Calculated properties

1. La4CoIn3 intermetallic (P4/mmm, tetragonal): r2SCAN average Bader charge of La 1.16 e, average Bader charge of Co -1.23 e, average Bader charge of In -1.13 e
2. CsEuI2Cl (P4/mbm): r2SCAN+rVV10 magnetic moment 0.00 μB/atom
3. CaLaMgGa intermetallic (F-43m, cubic): r2SCAN interband ε_2 at 3 eV 5.7, interband ε_2 at 5 eV 4.9
4. CaIr2GeSi (I4mm, tetragonal): r2SCAN PDOS(E_F) of calcium 3d orbitals per eV per atom of Ca 0.19, PDOS(E_F) of iridium 5d orbitals per eV per atom of Ir 0.23, PDOS(E_F) of germanium 4s orbitals per eV per atom of Ge 0.029, PDOS(E_F) of germanium 4p orbitals per eV per atom of Ge 0.19, PDOS(E_F) of silicon 3p orbitals per eV per atom of Si 0.14
5. AgVBr6 (R-3): r2SCAN r2SCAN gap without SOC 0.29 eV
6. BaZrBr6 (C2/m): r2SCAN+rVV10 cell volume per atom 34.3 Å³/atom
7. body-centered cubic elemental tin: r2SCAN cell volume per atom 26.8 Å³/atom; vs observed: Sn (I41/amd): volume 27.06 Å³/atom (298 K, diffraction)
8. apatite-type Pb5(PO4)3I: HSE06 calculated energy gap 3.17 eV